According to GGA-PBEsol, Pt₈Ta [I4/mmm, No. 139] (remark: without LO-TO splitting) has a highest phonon wavenumber at q = 0 (without LO–TO splitting) of 180 cm⁻¹.

According to r2SCAN+D4, AlAsGaSb [P3m1, No. 156] has an enthalpy of formation of -0.34 eV/atom.

According to PET-OMat-S (machine-learned potential), Ti₃W₅ [Cmmm, No. 65] has a B_0 of 203 GPa.

At the r²SCAN level, FeKLu₂O₆ [R3̄, No. 148] shows a lowest ω_opt(Γ) (< 0 if imaginary) of 74.65 cm⁻¹.

At the HSE level, CuMoRh₂ [I4/mmm, No. 139] shows a calculated band gap of 0.00 eV.

At the GGA-PBEsol level, AlLiO₆Sn₂ [R3, No. 146] shows an ε_s of 12.1.

According to GGA-PBEsol, Ge₂Ni₆Si [P6̄2m, No. 189] (-2% isotropic strain within the (0001) plane) has a volume per atom of 11.4 Å^3/atom.

At the r2SCAN+rVV10 level, HfS₃Se₇Zr₄ [P3m1, No. 156] ([112̄0] axis strained uniaxially by +3%) shows a ΔE vs. the undeformed cell of 7.784 meV per atom and a uniaxial normal stress (compression negative) of 3.297 GPa.

According to PET-OMat-S (machine-learned potential), C₃Sn₇ [Imm2, No. 44] has a lowest ω_opt(Γ) (< 0 if imaginary) of 24.85 cm⁻¹.

According to GGA-PBEsol, NiPTi [P6₃/mmc, No. 194] (remark: without LO-TO splitting) has a highest phonon wavenumber at q = 0 (without LO–TO splitting) of 472 cm⁻¹.

At the HSE06+D3(BJ) level, Sn3SSe5 [P3m1] shows a calculated minimum direct band gap of 1.615 eV. In experiments on Sn3SSe5 (alloy, P-3m1), the optical gap is 1.41 eV (300 K, piezoreflectance).

According to SevenNet-l3i5+D3(BJ) (machine-learned potential), As₃GaIn₄Sb₂ [Cm, No. 8] has a volume per atom of 29.7 Å^3/atom.

At the AM05 level, Zr2AuP [Amm2] shows an enthalpy of formation of -0.92 eV/atom.

At the GGA-PBEsol level, Co₂MnSn [Fm3̄m, No. 225] (sheared by +2.25% between the [110] and [001] axes) shows a net magnetization of 1.25 μB/atom. Measurements on unstrained Co2MnSn (Fm-3m) find a saturation moment per atom of 1.24 μB (low temperature compared to Tc, SQUID magnetometry).

At the HSE level, Co₄Fe₃Ge [P4/mmm, No. 123] (2 GPa) shows a net magnetization of 2.00 μB/atom.

According to SCAN+rVV10, CdHg₃Te₅Zn [R3m, No. 160] (remark: doubtful: the cell isn't fully relaxed) has an enthalpy of formation of -0.25 eV/atom.

At the GGA-PBEsol level, AuKP₂ [Cm, No. 8] shows a mean distance between the potassium site and the 3 closest atoms of 3.230 Å.

At the MACE-MPA-0 (machine-learned potential) level, CoTa₅ [Cmmm, No. 65] shows a volume per atom of 16.9 Å^3/atom.

According to HSE, As₃Sc₄Se [Cmmm, No. 65] (with the lattice vectors of Sc₄Sb₃Se) has a lowest ω_opt(Γ) (< 0 if imaginary) of 97.95 cm⁻¹.

At the r²SCAN level, Ge₂NbO₆Sc [Amm2, No. 38] (remark: without LO-TO splitting) shows a highest phonon wavenumber at q = 0 (without LO–TO splitting) of 755 cm⁻¹.

At the GGA-PBEsol level, SrMgZn2F8 [Cmmm] (+1.6% biaxial strain in the (001) plane) (remark: without LO-TO splitting) shows a highest phonon wavenumber at q = 0 (without LO–TO splitting) of 474 cm⁻¹.

According to GGA-PBEsol, NiAs-type ScTe (-2% isotropic strain within the (112̄0) plane) has a lowest ω_opt(Γ) (< 0 if imaginary) of 124.6 cm⁻¹.

According to r²SCAN, Al₂Se₃SrTe [Aem2, No. 39] has a polycrystalline longitudinal sound velocity of 3.644 km/s, a transverse elastic wave velocity in the polycrystal of 2.102 km/s and a Debye temperature Θ_D from the average sound velocity of 226.6 K.

According to HSE, Cd₃Mg₂S₂Se₄Zn [P1, No. 1] has a calculated band gap of 2.52 eV.

According to r2SCAN+rVV10, Cd₅SSe₃Te [R3m, No. 160] has an electron band mass of 0.09 mₑ.

At the optB86b-vdW level, Cu₂PtTi [Cmmm, No. 65] shows an electronic DOS in a window of about ±0.2 eV centered on the Fermi energy of 0.594 states/eV per atom and a mean Fermi speed of 3.670 10⁵ m/s.

At the rVV10 level, Al₂Ca₂Se₅ [P3̄m1, No. 164] shows an enthalpy of formation of -1.33 eV/atom.

At the optB86b-vdW level, Sc2Te3 [R-3c] shows an enthalpy of formation of -1.22 eV/atom.

According to r²SCAN, O₆PdPt₂Sr [Cmmm, No. 65] has a cell parameter a of 7.347 Å, a length of lattice vector b of 10.41 Å, a unit-cell parameter c of 3.219 Å, a ρ of 9.176 g/cc and an average nearest-neighbour interatomic distance of 2.056 Å.

According to r2SCAN+D3(BJ), HfSn3S3Se5 [P3m1] has a lowest ω_opt(Γ) (< 0 if imaginary) of 14.47 cm⁻¹.

According to r2SCAN+D3(BJ)-ATM, InO₄Rb₂Tl [P2/m, No. 10] (-1% isotropic strain within the (010) plane) has a ΔE vs. the undeformed cell of 1.644 meV per atom and an average in-plane stress (tensile positive) of -1.659 GPa.

According to HLE17, AlBCr₂ [P6₃/mmc, No. 194] ([112̄0] axis strained uniaxially by -1.6%) has an electronic DOS in a window of about ±0.2 eV centered on the Fermi energy of 0.902 states/eV per atom.